At the PBEsol level, rhombohedral NaLiZrMoO₆ (space group R3) shows an energy of formation of -2.49 eV/atom.

According to PBE+D3(BJ), trigonal PbAl₂SnO₆ (space group P-3m1) has an energy of formation of -2.01 eV/atom.

At the PBEsol level, cubic LiBaH₃ (space group Pm-3m) shows an energy of formation of -0.57 eV/atom.

At the RPBE level, tetragonal YMnSi (space group P4/nmm) shows an energy of formation of -0.60 eV/atom.

According to r2SCAN, orthorhombic PbHfO₃ (space group Amm2) (remark: doubtful: it includes the strain energy of another functional's geometry) has an energy of formation of -2.75 eV/atom.

At the MACE-MPA-0 (machine-learned potential) level, tetragonal KBiZr₂Se₆ (space group P4/mmm) shows an energy of formation of -0.85 eV/atom.

According to RPBE, rhombohedral Al₂PAs (space group R3m) (remark: doubtful: it includes the strain energy of another functional's geometry) has an energy of formation of -0.54 eV/atom.

At the PBE level, orthorhombic TaNbO₅ (space group Cmmm) (remark: doubtful: it includes the strain energy of another functional's geometry) shows an energy of formation of -2.58 eV/atom.

According to r2SCAN, orthorhombic HfTi₂VSi₄ (space group Pmmm) (remark: doubtful: it includes the strain energy of another functional's geometry) has an energy of formation of -0.42 eV/atom.

At the LDA level, AlB2N3 (space group P3m1) (remark: doubtful: it includes the strain energy of another functional's geometry) shows an energy of formation of -1.31 eV/atom.

At the MACE-MPA-0+D3(BJ) (machine-learned potential) level, tetragonal SnCdO₂ (space group P4mm) shows an energy of formation of -1.16 eV/atom.

According to PBEsol, orthorhombic RhCo₇ (space group Fmmm) has an energy of formation of 0.05 eV/atom.

When FePt (P4/mmm) is measured, the formation enthalpy is -45.9 kJ/mol (give or take 0.02). According to PBEsol, hexagonal FePt (space group P-6m2) has an energy of formation of -0.09 eV/atom.

At the PBE+D3(BJ) level, trigonal Nb₂S₃Se (space group P3m1) shows an energy of formation of -1.10 eV/atom.

At the PET-OMat-S (machine-learned potential) level, rhombohedral TiNbCo₄ (space group R-3m) shows an energy of formation of -0.23 eV/atom.

According to PBE, cubic SrCdDySbO₆ (space group F-43m) has an energy of formation of -2.07 eV/atom.